Simulation summary

PET-OMAD-S (machine-learned potential) predicts that Mg7Se5Te2 (R3m) (remark: without LO-TO splitting) has a top optical phonon of 314 cm-1.

r²SCAN+D3(BJ) predicts that CH$_{3}$N$_{3}$O$_{2}$Se (P$\bar{1}$, #2) (remark: without LO-TO splitting) has a top optical phonon of 3182 cm-1.

SevenNet-l3i5 (machine-learned potential) predicts that Fe$_{4}$CoAl$_{5}$ (P4/mmm, #123) (remark: without LO-TO splitting) has a top optical phonon of 352 cm-1.

r²SCAN predicts that cubic perovskite NaNbO$_{3}$ (remark: without LO-TO splitting) has a top optical phonon of 538 cm-1.

PET-MAD-S 1.6 (machine-learned potential) predicts that Rb2Cd2PBi (P4mm) (remark: without LO-TO splitting) has a top optical phonon of 213 cm-1.

GGA-PBEsol predicts that SrZnOTe (P6$_{3}$mc, #186) (remark: without LO-TO splitting) has a top optical phonon of 568 cm-1.

GGA-PBEsol gives NaO (P63/mmc) (remark: without LO-TO splitting) a top optical phonon of 788 cm-1. In the lab, NaO (P-62m) shows a highest zone-centre phonon of 793 cm⁻¹ (powder, Raman spectroscopy).

GGA-PBEsol predicts that Ag2CaI4 (C2/m) (remark: without LO-TO splitting) has a top optical phonon of 187 cm-1.